Calculated properties

Crystal	Space group	System	Method	Remark	Result	expt.
ordered GaP₀.₈As₀.₂	Cm	-	LDA	-	calculated widest band gap in the vicinity of the Fermi level 1.230 eV; calculated gap between the highest occupied and lowest unoccupied levels 1.230 eV	GaP0.8As0.2 (alloy, F-43m): band gap = 2.06 eV (polycrystal, indirect, photovoltaic and luminescence)
omega-phase zirconium	-	(0001) surface, 11.5 Å film	r²SCAN	-	DOS within ~0.2 eV of EF 0.960 states/eV per atom	-
CoCu	P4/mmm	-	PBE	doubtful: the cell and its end members may not have kept one structure	mixing enthalpy (reference states: Cu and Co, both in space group Fm-3m) 163.9 meV/atom	-
yttrium scandate	R3c	-	HSE06	-	calculated band gap 6.26 eV	YScO3 (phase not stated): band gap = 5.8 eV (film, co-sputtered on Ge)
NbMo2	Fmmm	(100) surface, 6.3 Å film	r²SCAN	doubtful: it includes the strain energy of another functional's geometry	surface energy per unit area 3.39 J/m^2	-
alpha-quartz silica	P3₂21	(0001) surface, 11.0 Å film	PBEsol+D3(BJ)	-	ionisation energy 8.39 eV	SiO2 (amorphous): ionisation energy = 9.4 eV
Mg3AlGaO6	Cm	-	B3LYP	-	calculated band gap 5.18 eV	-
GdScO3	P-3m1	-	PBE	-	volume per atom 12.8 Å^3/atom	GdScO3 (Pnma): volume = 12.47 Å³/atom (diffraction)
CSiSn	P3m1	(11-20) surface, 3.6 Å film	HSE06	-	conduction band minimum below the vacuum level 3.78 eV	-
BiSbTe3	R3m	sheet, 3 layers	PBE+D3(BJ)	-	hole effective mass mh* harmonically averaged over directions 0.346 m₀	-
LiBiCl4	C2/m	-	PBE+D3(BJ)	-	formation energy from the elements -1.37 eV per atom	-
yttrium orthoaluminate	R-3c	(11-20) surface, 8.0 Å film	PBEsol	-	conduction band minimum below the vacuum level 2.68 eV	-
BiSbCl8	Immm	-	PBE+D3(BJ)	doubtful: the cells may differ in a second way, such as a distortion that only some of them made, so their differences needn't come from the stated change	volume per atom 28.6 Å^3/atom	-
zinc-blende GaSb	F-43m	(110) surface, 12.8 Å film	WC	-	ionisation energy 4.48 eV	ionisation energy = 4.76 eV (single crystal, (110) face, photoelectric threshold)
Y2O3	R-3c	(0001) surface, 5.1 Å film	HSE06	-	calculated minimum direct band gap 3.480 eV	bulk Y2O3 (Ia-3): band gap = 5.6 eV (approximate)
AlGaNP	P3m1	(11-20) surface, 7.0 Å film	PET-OMat-S+D3(BJ) (machine-learned potential)	-	surface energy per unit area 0.70 J/m^2	-